Computed values

At the r2SCAN+rVV10 level, orthorhombic Cs2MgBr4 (Pnma) shows a mean atomic volume of 38.2 Å³ per atom.
At the DFT-r2SCAN level, Mn2SbAs (P-3m1) shows a mean atomic volume of 19.6 Å³ per atom.
According to DFT-r2SCAN, spinel CoCr2O4 (Fd-3m) has a mean atomic volume of 10.3 Å³ per atom. As measured, it has a volume of 10.34 Å³/atom (diffraction).
At the r2SCAN+rVV10 level, monoclinic Ca2Mg(BO3)2 (C2/m) shows a mean atomic volume of 10.2 Å³ per atom.
According to r2SCAN+rVV10, CsPbLaF6 (P3) has a mean atomic volume of 16.7 Å³ per atom.
At the DFT-r2SCAN level, rhombohedral HgTa2O6 (R32) shows a mean atomic volume of 13.1 Å³ per atom.
According to DFT-r2SCAN, hexagonal NbRhBe (P-62m) has a mean atomic volume of 13.2 Å³ per atom.
According to r2SCAN+U, orthorhombic KFe2F6 (Imm2) has a mean atomic volume of 14.2 Å³ per atom.